Simulation summary

Q: What does PET-OMAD-S (machine-learned potential) give for Mg3PBr3 [Pm-3m]?
A: The volume is 22.4 A^3/atom.

Task: estimate the PET-MAD-S 1.6 (machine-learned potential) result for trigonal Ta1 V5 [P-3m1].
Answer: volume 14.3 A^3/atom

Q: What does vdW-DF-C09 give for trigonal S1 Se1 Te2 Ti2 [P3m1] (-3.6% (0001) biaxial strain)?
A: The volume is 22.2 A^3/atom.

Q: What does HISS give for VRuCoPt [Pmmm]?
A: The volume is 12.5 A^3/atom.

Q: What does mBEEF give for orthorhombic Cl1 F3 K2 Pd1 [Amm2]?
A: The volume is 20.5 A^3/atom.

Q: What does PET-OMat-S (machine-learned potential) give for Y3Fe2Cd [P4/mmm]?
A: The volume is 21.5 A^3/atom.

Task: estimate the HSE06 result for TiSi [P63/mmc].
Answer: volume 14.7 A^3/atom

Q: What does r2SCAN+D4 give for tetragonal Cl2 H1 K1 [I4/mcm]?
A: The volume is 23.0 A^3/atom.

Task: estimate the PBEsol result for orthorhombic Ag1 In1 Ni1 [Imma].
Answer: volume 18.0 A^3/atom

Q: What does LDA give for In2GaAlSe4 [C2] (+4.5% biaxial strain in the (001) plane)?
A: The volume is 27.3 A^3/atom.

Task: estimate the HSE06 result for rhombohedral Cd4 Hg1 S1 Te4 [R3m] (+0.8% (0001) biaxial strain).
Answer: volume 33.6 A^3/atom

Task: estimate the r²SCAN result for rhombohedral Al6 Ba2 Cu1 Zn1 [R-3m].
Answer: volume 23.2 A^3/atom

Task: estimate the HSE06 result for cubic Cl3 Mg1 Rb1 [Pm-3m] (-0.5% (110) biaxial strain).
Answer: volume 25.2 A^3/atom
Experimentally, unstrained Cl3 Mg1 Rb1 (P63/mmc) has a volume of 25.54 Å³/atom (diffraction).

Q: What does r²SCAN give for BaCdSe2 [P63/mmc]?
A: The volume is 28.9 A^3/atom.

Task: estimate the MACE-MPA-0 (machine-learned potential) result for hexagonal C1 Mg1 Zr2 [P63/mmc].
Answer: volume 18.9 A^3/atom

Task: estimate the HSE06 result for tetragonal La1 P2 Zn2 [I4/mmm].
Answer: volume 18.8 A^3/atom

Task: estimate the PET-MAD-S 1.6 (machine-learned potential) result for hexagonal ZrP.
Answer: volume 18.7 A^3/atom
When ZrP (Fm-3m) is measured, the volume is 18.30 Å³/atom (diffraction).

Task: estimate the LDA result for TiMo3 [Immm].
Answer: volume 15.0 A^3/atom

Q: What does LDA give for cubic Co4 Ge3 Si1 V4 [P-43m]?
A: The volume is 13.0 A^3/atom.

Task: estimate the PET-MAD-S 1.6 (machine-learned potential) result for trigonal I1 In1 O6 Sr1 [P312].
Answer: volume 14.9 A^3/atom

Task: estimate the r²SCAN result for orthorhombic Al1 Ga1 Ge2 Sr2 Zn4 [Amm2].
Answer: volume 20.2 A^3/atom

Task: estimate the LDA result for trigonal In1 S1 Sb1 Se2 [P3m1].
Answer: volume 24.3 A^3/atom

Task: estimate the Stillinger-Weber (force field) result for trigonal Hg3 S5 Se3 Zn5 [P3m1] (+2.4% (0001) biaxial strain).
Answer: volume 23.3 A^3/atom

Task: estimate the AM05 result for tetragonal La1 O8 V2 Y1 [I-4m2].
Answer: volume 14.2 A^3/atom

Q: What does PBEsol give for orthorhombic Ag1 Au2 Ca6 Mg3 [Cmmm]?
A: The volume is 26.5 A^3/atom.

Q: What does r²SCAN give for tetragonal Br1 Cd2 Cl1 F4 Rb2 [I4mm]?
A: The volume is 23.6 A^3/atom.

Task: estimate the r²SCAN result for hexagonal As1 Ca1 Cd1 H1 [P63mc] (+1.5% [11-20] uniaxial strain).
Answer: volume 20.4 A^3/atom

Task: estimate the r2SCAN+D3(BJ) result for laitakarite (Bi4Se3) [R-3m] (+3% (0001) biaxial strain).
Answer: volume 31.2 A^3/atom
In the lab, unstrained Bi4Se3 (R-3m) shows a volume of 30.08 Å³/atom (diffraction).

Q: What does r²SCAN give for tetragonal Li1 Na2 S4 Ta1 [P-42m]?
A: The volume is 36.1 A^3/atom.

Q: What does MS0 give for tetragonal Au2 Cu1 In1 [P4/mmm]?
A: The volume is 16.4 A^3/atom.

Q: What does MS1 give for tetragonal Ca1 Ge1 Ir2 Si1 [I4mm]?
A: The volume is 17.2 A^3/atom.

Task: estimate the r²SCAN result for triclinic Cd2 Hg1 S1 Se2 [P1].
Answer: volume 27.9 A^3/atom